Simulation summary

Formula  Symmetry  System  Method  Volume [Å³/atom]  experimental value
NaLiZnS2  P3m1  -  r2SCANh  18  -
Sc2Ni3BeSi4  Ibam  no spin  r2SCAN  13  -
LuNiSi2  Cmcm, No. 63  -  r2SCAN  15  -
SmRu3B2  P6/mmm, No. 191  -  PBE  13  volume = 13.26 Å³/atom (diffraction)
YScGe2  Amm2, No. 38  -  r2SCAN  21  -
GdSi  Pnma  -  r2SCAN  22  volume = 22.12 Å³/atom (diffraction)
Sc2Ni2AlSi  Pmc21, No. 26  -  r2SCAN  15  -
SrCaRhH5  P4/nmm, No. 129  -  r2SCAN  13  -
MgMnS2  P2221  -  r2SCAN  18  -
RuV3O8  C2/m, No. 12  -  r2SCAN+U  10  -
Ta4WNi2Os  Pmma, No. 51  -  PBE  16  -
Ca2BN  C2/m  -  r2SCAN+rVV10  20  -
Sc3Ru3BP2  P-62m, No. 189  -  PBE  14  -
TaMoN  P4/nmm, No. 129  -  r2SCAN+rVV10  12  volume = 12.34 Å³/atom (diffraction)
Zn(OH)2·H2O  Pna21, No. 33  -  r2SCAN+rVV10  8  -
phenakite-type LiZnPO4  -  -  r2SCAN  12  volume = 11.61 Å³/atom (293 K, diffraction)
Na2ZnO2  P21/c  -  r2SCAN  13  -
orthorhombic Ca2Si  Pnma  no spin  r2SCAN+rVV10  27  -
ScAl(BO3)2  R-3, No. 148  -  r2SCAN  9  -
BaHPO4·H2O  P21  -  r2SCAN+rVV10  12  -
Ho2Pd2Pb  P4/mbm, No. 127  -  r2SCAN  22  volume = 21.76 Å³/atom (diffraction)
MnB  Pm-3m  -  PBE  8  MnB (Pnma): volume = 8.59 Å³/atom (300 K, diffraction)
Re4BC  P-6m2  -  r2SCAN  12  -
RbFeTi2O6  P2/m, No. 10  -  r2SCAN  14  -